Q: What does r2SCAN meta-GGA give for the TaRuRhGe(1 0 0) surface (space group I-4m2) (6.0 Å film)?
A: The nearest-neighbor distance averaged over all atoms is 2.633 Å, the distance between the top and bottom atomic planes of the slab is 4.147 Å and the min. internuclear distance is 2.569 Å.

Task: estimate the HSE12 result for Ti$_4$AlSiC$_2$ (space group P-6m2).
Answer: calculated band gap 0.00 eV

Task: estimate the vdW-DF-cx result for the MgSn$_4$Te$_5$(11-20) surface (space group R-3m) (4.4 Å film) (remark: doubtful: it includes the strain energy of another functional's geometry).
Answer: specific surface energy 0.34 J/m²

Task: estimate the HSE06 hybrid DFT result for Li substituting for Au in LaPdAuIn (space group R3m) (1 in 8).
Answer: DOS within ~0.4 eV of E$_F$ 0.498 states/eV per atom

Task: estimate the AK13 result for Ca$_4$IrO$_6$ (space group R-3c).
Answer: maximum spin magnetic moment on a single atom 0.636 Bohr magnetons
Experiment gives it an ordered moment of 0.42 μB (for Ir, 4 K, neutron powder diffraction).

Task: estimate the DFT (PBEsol) result for Pt5Sn (space group C2/m).
Answer: volume per atom 15.7 A^3/atom

Q: What does TM give for a neutral Mg-on-Ni antisite defect ($\mathrm{Mg_{Ni}}$) (site 4 of 4) in MgZr$_3$Ni$_8$ (space group Cm) (36-atom cell)?
A: The DOS within ~0.4 eV of E$_F$ is 0.777 states/eV per atom.

Task: estimate the PBEsol+DMFT result for the SrV$_3$O$_8$(1 0 0) surface (space group C2/m) (12.9 Å film).
Answer: largest persistent d-electron local moment in the paramagnet 0.959 Bohr magnetons and largest instantaneous d-shell moment m$_{inst}$ 1.632 Bohr magnetons

Q: What does r2SCAN meta-GGA give for the ScHfCuGa(1 1 0) surface (space group F-43m) (4.6 Å film)?
A: The specific surface energy is 1.45 J/m².

Task: estimate the PBEsol+DMFT result for the K$_2$MnHgCl$_6$(1 1 0) surface (space group P-1) (7.2 Å film) (remark: not the ground state; doubtful: the cells may differ in a second way, such as a distortion that only some of them made, so their differences needn't come from the stated change).
Answer: calculated band gap 3.42 eV

Q: What does rev-vdW-DF2 give for NaBa$_3$N (space group P6$_3$/mmc)?
A: The DOS within ~0.4 eV of E$_F$ is 0.813 states/eV per atom.

Task: estimate the HSE06 hybrid DFT result for the (110) surface of TiTaMn (space group I4mm) (10.7 Å film) (remark: doubtful: it includes the strain energy of another functional's geometry).
Answer: specific surface energy 2.71 J/m²

Q: What does AM05+U give for Se on the O site ($\mathrm{Se_{O}}$) (site 1 of 2) in Mn$_3$B$_2$O$_6$ (space group Pnnm) (1 in 24) (remark: not the ground state)?
A: The net magnetic moment of the simulation cell (spin only) is 60 Bohr magnetons and the maximum spin magnetic moment on a single atom is 4.676 Bohr magnetons.

Q: What does r2SCAN meta-GGA give for NaTl$_2$AlF$_6$ (space group Fm-3m)?
A: The volume per atom is 14.3 A^3/atom.

Task: estimate the rMS-RPBEl result for MoCo$_3$Ge$_4$ (space group R3).
Answer: calculated band gap 0.00 eV

Q: What does DFT (PBEsol) give for a neutral vacancy on the Ga sublattice ($\mathrm{V_{Ga}}$) (next to 3 P) in Ga$_4$NP$_2$Sb (space group P3m1) (32-atom cell, from the pure elements)?
A: The formation energy is 0.44 eV.

Q: What does DFT (PBEsol) give for a neutral vacancy on the Se sublattice ($\mathrm{V_{Se}}$) (site 6 of 6) in Pb$_5$Sn$_2$Se$_6$Te (space group P1) (28-atom cell)?
A: The average outward displacement of the defect's nearest neighbors is -0.093 Å and the maximum atomic displacement in the host lattice is 0.205 Å.

Task: estimate the r2SCAN meta-GGA result for P substituting for O (next to 4 In) in In3AlO6 (space group P-6m2) (1 in 18).
Answer: net magnetic moment of the simulation cell (spin only) 1 Bohr magnetons and maximum spin magnetic moment on a single atom 0.510 Bohr magnetons

Q: What does HSE06 hybrid DFT give for Sr$_5$MgIn$_4$ (space group P4/mmm) (remark: doubtful: it includes the strain energy of another functional's geometry)?
A: The ΔE$_f$ is -0.38 eV per atom.

Task: estimate the HSE06 hybrid DFT result for the CdHg$_2$Zn$_2$Te$_5$(1 0 0) surface (space group I-4m2) (8.9 Å film).
Answer: nearest-neighbor distance averaged over all atoms 2.691 Å, distance between the top and bottom atomic planes of the slab 7.338 Å and min. internuclear distance 2.608 Å

Task: estimate the DFT (PBEsol) result for Ta on the Y site ($\mathrm{Ta_{Y}}$) in YB$_6$ (space group Pm-3m) (1 in 4).
Answer: DOS within ~0.4 eV of E$_F$ 0.176 states/eV per atom

Q: What does rMS-RPBEl give for Ti substituting for Cr in Ta2CrB2 (space group P4/mbm) (1 in 6)?
A: The DOS within ~0.4 eV of E$_F$ is 0.303 states/eV per atom.

Task: estimate the SevenNet-l3i5 (machine-learned potential) result for the Y$_3$CBi(10-10) surface (space group P6$_3$/mmc) (11.7 Å film).
Answer: specific surface energy 0.33 J/m²

Task: estimate the HSE06 hybrid DFT result for Ge on the P site ($\mathrm{Ge_{P}}$) (site 2 of 4) in In$_2$GaP$_2$As (space group Cm) (1 in 12).
Answer: calculated largest energy gap near the Fermi level 0.923 eV and calculated gap between the highest occupied and lowest unoccupied levels 0.000 eV

Task: estimate the HSE06 hybrid DFT result for the (11-20) surface of Mo4C3 (space group R3m) (6.0 Å film).
Answer: DOS within ~0.2 eV of E$_F$ 0.384 states/eV per atom

Task: estimate the HLE16 result for the Cs$_2$SrSn$_2$S$_4$(1 0 0) surface (space group C2/m) (7.9 Å film).
Answer: ionization potential 5.56 eV

Q: What does HSE06 hybrid DFT give for the YNi$_2$Ga(10-10) surface (space group P6$_3$/mmc) (10.6 Å film) (remark: doubtful: it includes the strain energy of another functional's geometry)?
A: The specific surface energy is 1.93 J/m².

Q: What does optB88-vdW give for the (1 0 0) face of baryte (BaSO$_4$) (8.8 Å film)?
A: The ionization potential is 5.72 eV.

Q: What does PET-OMAD-S (machine-learned potential) give for the Ti$_4$MoIr$_5$(1 0 1) surface (space group P4/mmm) (8.5 Å film)?
A: The specific surface energy is 2.71 J/m².

Task: estimate the r2SCAN meta-GGA result for a neutral N vacancy (site 7 of 8) in In5Ga2AlN8 (space group P3m1) (48-atom cell).
Answer: calculated largest energy gap near the Fermi level 0.897 eV and calculated gap between the highest occupied and lowest unoccupied levels 0.000 eV

Q: What does RPA@r2SCAN give for BeGaSiN$_3$ (space group Cc)?
A: The ΔE$_f$ is -1.07 eV per atom.

Q: What does GW (G₀W₀@HSE06) give for SrIn2O4 (space group P21/m)?
A: The lowest photon energy hν with α ≥ 10 μm⁻¹ is 5.011 eV, the 589 nm reflectivity is 9.015 %, the refractive index at 589 nm is 1.858, the k (589 nm) is 0.000, the refractive index at 193 nm is 2.118 and the k (193 nm) is 0.392.